Simulation summary

Crystal & Symmetry & System & Theory & Result & experimental value \\
\hline
η-W3Ni3C(111) slab & - & nonmagnetic calculation & r²SCAN & surface energy σ 2.6 J/m^2 & - \\
trigonal Mg7Zn2As2Te6 & P-3m1, trigonal & - & r²SCAN & minimum vertical gap Eg,dir of the model's initial r²SCAN bands 1.23 eV & - \\
monoclinic Zn12As7Te2(112) slab & Cm, monoclinic & - & r²SCAN & surface energy σ 0.4 J/m^2 & - \\
orthorhombic Sr5La2Pd17 & Cmm2, orthorhombic & - & r²SCAN & B0 94 GPa & - \\
Ni13Pd3B & R-3m & - & r²SCAN & total magnetic moment per atom 0.5 Bohr magnetons per atom & - \\
rhombohedral ScGeS3 & R-3, rhombohedral & - & the study of doping limits (r2SCAN+rVV10, against HSE06's band edges) & p-type doping limit above the VBM 0.74 eV & - \\
rhombohedral K2Pd3HfSe6 & R-3m, rhombohedral & - & r²SCAN & ΔHf -1.0 eV atom⁻¹ & - \\
TlInS2 & P212121 & Cd on In's site & the study of a defect in HSE06 (with r2SCAN+rVV10's lattice and size correction) & HSE06 donor ionization energy 2.43 eV; acceptor transition level of the defect above the valence band maximum (HSE06) 0.04 eV; HSE06 energy separation between the deepest defect level and the nearest band edge 0.04 eV & - \\
orthorhombic HoCoSi & Pnma, orthorhombic & - & r²SCAN & ρ 8.53 g/cm3; E_hull (compound itself excluded from the hull) 33 meV atom⁻¹; density of states at the Fermi level 0.66 per eV per atom & - \\
TlMg7RhSn15O40 & Pm & - & r²SCAN & V/N 13 Å³ per atom & - \\
monoclinic Be2GeSiN4 & Pc, monoclinic & - & r²SCAN & shear modulus of elasticity 171 GPa; modulus of elasticity in tension 409 GPa & - \\
tetragonal VZn & P4/nmm, tetragonal & - & r²SCAN & max. atomic moment 1.06 μ_B; magnetisation μ0M 0.00 T; magnitude of the spin polarisation P at the Fermi energy 0.00 %; magnetic energy difference ΔE = E_other − EFM (lowest-energy other order) -27 meV per magnetic atom & - \\
InGaTiO5 & P21/c & - & r2SCAN+rVV10 & ρ 5.90 g/cm3; cohesive energy per atom 5.59 eV atom⁻¹ & - \\
KMnO4 & Pnma & (210) surface, no spin & r2SCAN+U & valence band maximum below the vacuum level 7.9 eV & - \\
trigonal CsTa6Nb12C9O6 & P-31m, trigonal & - & r²SCAN & total magnetic moment per atom 0.0 Bohr magnetons per atom & - \\
TiO2 & Pmmn & - & HSE06 & calculated min. direct gap 4.69 eV & TiO2 (anatase, I41/amd): smallest direct gap = 3.98 eV (experiment quoted from earlier work) \\
trigonal ZnRe2O8 (zinc perrhenate) & P-3m1, trigonal & - & HSE06 & calculated min. direct gap 5.71 eV & - \\
trigonal MgHfBi2(10-11) slab & P-3m1, trigonal & - & r²SCAN & r2SCAN E_ads(NH3, molecular) -0.95 eV & - \\
CuTi8N4S8 & R-3m & - & r²SCAN & ρ 4.19 g/cm3; E_hull (compound itself excluded from the hull) 88 meV atom⁻¹; cohesive energy per atom 5.54 eV atom⁻¹; density of states at the Fermi level 0.33 per eV per atom & - \\
orthorhombic MgZnSbN3 & Cmc21, orthorhombic & - & HSE06 & calculated E_gap 1.1 eV & - \\
rhombohedral Yb4ZrN4(0001) slab & R-3m, rhombohedral & - & r²SCAN & surface energy σ 0.7 J/m^2 & - \\
orthorhombic Ba2CrS4(001) slab & Pnma, orthorhombic & slab: large & the study of adsorption in HSE06 (starting from r2SCAN's structures) & HSE06 ΔE_ads(H) -0.12 eV & - \\
rhombohedral Pd3S2 & R32, rhombohedral & - & r²SCAN & ρ 7.41 g/cm3; E_hull (compound itself excluded from the hull) 116 meV atom⁻¹; cohesive energy per atom 3.90 eV atom⁻¹; density of states at the Fermi level 0.36 per eV per atom & - \\
orthorhombic BaGa2Se4 & Cccm, orthorhombic & - & HSE06 & V/N 30 Å³ per atom & - \\